Computed values

r2SCAN meta-GGA gives MnCoGa2 [P4/mmm] a largest atomic moment of 3.32 μB, a magnetisation of 0.59 T, a size of the spin polarisation at Fermi level of 14 % and a lead of parallel spins over the best other order of 27 meV per magnetic atom. In experiments on MnCoGa2 (Fm-3m), the saturation moment per atom is 0.335 μB (5 K, magnetometry). r2SCAN meta-GGA gives Gd4AsSe3 [R-3m] a largest atomic moment of 7.05 μB, a magnetisation of 0.00 T, a size of the spin polarisation at Fermi level of 0.00 % and a lead of parallel spins over the best other order of -40 meV per magnetic atom. r2SCAN meta-GGA gives Sc$_6$NiTe$_2$ [P$\bar{6}$2m] (remark: the magnetic order is undecided) a largest atomic moment of 0.06 μB, a magnetisation of 0.04 T, a size of the spin polarisation at Fermi level of 19 % and a lead of parallel spins over the best other order of 1 meV per magnetic atom. r2SCAN meta-GGA predicts that La$_3$FeO$_6$ [Cmc2$_1$] has a largest atomic moment of 3.62 μB, a magnetisation of 0.37 T and a lead of parallel spins over the best other order of 1 meV per magnetic atom. r2SCAN meta-GGA predicts that MnPtAsO$_6$ [P$\bar{3}$1c] has a largest atomic moment of 3.39 μB, a magnetisation of 0.51 T and a lead of parallel spins over the best other order of 8 meV per magnetic atom. r2SCAN+U predicts that VWO$_4$ [C2/m] has a largest atomic moment of 1.48 μB, a magnetisation of 0.00 T and a lead of parallel spins over the best other order of -12 meV per magnetic atom. r2SCAN+rVV10 gives CaFe$_4$O$_6$ [Cmcm] a largest atomic moment of 3.51 μB, a magnetisation of 0.00 T and a lead of parallel spins over the best other order of -120 meV per magnetic atom. r2SCAN meta-GGA gives Ag$_2$FeSnTe$_4$ [I$\bar{4}$2m] a largest atomic moment of 3.32 μB, a magnetisation of 0.00 T and a lead of parallel spins over the best other order of -26 meV per magnetic atom.